Se<sub>4</sub>Te<sub>2</sub>Ti<sub>3</sub> (P-3m1), V<sub>Se</sub><sup>×</sup> (site 1 of 2), 36-site supercell, all Δμ = 0 relative to the elemental phases by r2SCAN+D3(BJ)-ATM (remark: doubtful: it includes the strain energy of another functional's geometry) -> E<sub>form</sub> 3.08 eV
Ru (Fm-3m), (0 0 1) surface plane, slab thickness = 5.6 Å by DFT-PBEsol -> work function 5.01 eV; vs lab value: Ru (P63/mmc): work function = 5.52 eV ((001) face, macroscopic work function)
AuInPdSn (P3m1), (11-20) surface plane, slab thickness = 6.3 Å by DFT-PBE -> work function 4.37 eV
BiS<sub>2</sub>Sb<sub>3</sub>Te<sub>4</sub> (Cm), P<sub>S</sub> (next to 3 Bi), 1 of 6 replaced by PBE+D3(BJ) -> substitution energy E<sub>sub</sub> 1.49 eV
beta-InSe, two-dimensional structure, layer count 1 by DFT (LDA) -> ΔE<sub>f</sub> -0.46 eV/atom
GdO<sub>4</sub>V (I4<sub>1</sub>/amd) by DFT-PBE -> average volume per atom 14.1 Å^3/atom; vs lab value: volume = 13.63 Å³/atom (diffraction)
N<sub>6</sub>Sc<sub>5</sub>Y (C2/m) by DFT (r2SCAN) -> harmonic mean of the directional hole effective masses 0.353 m₀
NNbO (C2/m) by HSE06@PBE -> theoretical E<sub>g</sub> 3.01 eV; vs lab value: NNbO (P21/c): band gap = 2.1 eV (film)
ordered In<sub>0.25</sub>Ga<sub>0.75</sub>P (Cm), (0 1 0) surface plane, slab thickness = 7.8 Å by PBE0@PBE -> CBM depth below vacuum 3.50 eV
GeSi<sub>5</sub>W<sub>3</sub> (C2) by DFT-PBEsol -> average volume per atom 13.6 Å^3/atom
GaIn<sub>2</sub>SSe<sub>2</sub> (Cm), two-dimensional structure, layer count 1 by PBE+D3(BJ) -> CBM depth below vacuum 4.46 eV
quartz-type GeO<sub>2</sub>, (0001) surface plane, slab thickness = 5.6 Å by DFT (LDA) -> CBM depth below vacuum 6.26 eV
Cd<sub>4</sub>ClIP<sub>6</sub> (C2) by DFT-PBEsol -> average volume per atom 22.7 Å^3/atom
O<sub>2</sub>Ti (Pnma) by hybrid DFT (HSE06) -> theoretical direct band gap 4.990 eV; vs lab value: O2Ti (anatase, I41/amd): smallest direct gap = 3.5 eV
CdNa<sub>2</sub>Se<sub>4</sub>Sn (C2/m) by PBE0@PBE -> theoretical E<sub>g</sub> 1.46 eV
TaRuNiAl (P4mm), (110) surface, 6.4 Å film by DFT-PBEsol -> work function 4.58 eV